At the PBEsol level, the (010) ordered Hf0.5Ti0.5Si2 surface (space group Amm2, no. 38) (3.6 Å film) shows a work function of 4.63 eV.
According to LDA, the (110) surface of B2 RuAl (space group Pm-3m) (4.2 Å film) has a work function of 4.99 eV.
At the PBEsol level, the (110) surface of CuSn4 (space group Ccce) (11.1 Å film) shows a work function of 4.20 eV.
According to r²SCAN+rVV10, the (100) Bi1 Cu1 O1 Te1 surface (space group P4/nmm, no. 129) (6.0 Å film) has a work function of 3.67 eV.
According to PBE, the (001) Ga4 Ni3 surface (space group C2/m, no. 12) (4.6 Å film) has a work function of 4.39 eV.
At the PW91 level, the (111) alpha′-Ag3In surface (space group Pm-3m, no. 221) (9.8 Å film) shows a work function of 4.41 eV.
According to PBE, the (10-10) C1 Hf3 N2 surface (space group P-3m1, no. 164) (5.6 Å film) has a work function of 3.87 eV.
According to PBE+D3(BJ), a sheet of Ni1 Se1 (space group P4/nmm, no. 129) (2 layers) has a work function of 4.87 eV.
At the PBEsol level, a (100) film of YMnAl (about 10 Å thick (on the ordered crystal's own axes)) shows a work function of 3.69 eV.
According to r²SCAN, the (11-20) surface of HfNbCN (space group R3m) (6.4 Å film) has a work function of 3.53 eV.
According to PBE, the (110) Ge1 Si1 Ti1 surface (space group F222, no. 22) (4.3 Å film) has a work function of 3.80 eV.
At the PBEsol level, the (110) Ir1 Mo1 O5 surface (space group Amm2, no. 38) (6.8 Å film) shows a work function of 6.40 eV.
According to PBE, the (110) Bi1 Nb1 surface (space group I41md, no. 109) (5.5 Å film) has a work function of 4.27 eV.
At the PBEsol level, the (10-10) Co2 Pd1 Si6 surface (space group P-3m1, no. 164) (6.5 Å film) shows a work function of 4.98 eV.
When In (tetragonal, I4/mmm) is measured, the work function is 4.12 eV. According to r²SCAN, the (110) body-centered tetragonal In surface (4.9 Å film) has a work function of 4.19 eV.
In experiments on the (110) surface of Al (Fm-3m), the work function is 4.17 eV (single crystal, (110) face, photoelectric threshold). At the WC level, the (110) fcc Al surface (14.2 Å film) shows a work function of 4.11 eV.
According to PBEsol, the (11-20) surface of CoAg (space group P-6m2) (8.0 Å film) has a work function of 4.29 eV.
According to PBE, the (100) surface of TaW (space group Cmmm) (6.4 Å film) has a work function of 4.00 eV.
At the PBE level, the (110) NaCl-type SnAs surface (6.1 Å film) shows a work function of 4.64 eV.
When W2C (phase not stated) is measured, the work function is 4.58 eV (Richardson constant 190 A/cm2K2). At the PBEsol level, the (010) surface of W2C (space group Pbcn) (12.1 Å film) shows a work function of 4.43 eV.
As measured, C (graphene, P63/mmc) has a work function of 4.6 eV (monolayer). At the LDA level, a sheet of C (space group Fmmm, no. 69) (2 layers) shows a work function of 4.52 eV.
According to LDA, a (110) film of Mg1 Pd1 (about 9 Å thick, with In for the outermost Mg) has a work function of 4.83 eV.
At the PBEsol level, a (110) film of CoSi2 (about 11 Å thick, with Cu for the outermost Si) shows a work function of 4.71 eV.
At the PBE level, the (001) H1 Ni1 surface (space group Fm-3m, no. 225) (5.6 Å film) shows a work function of 4.80 eV.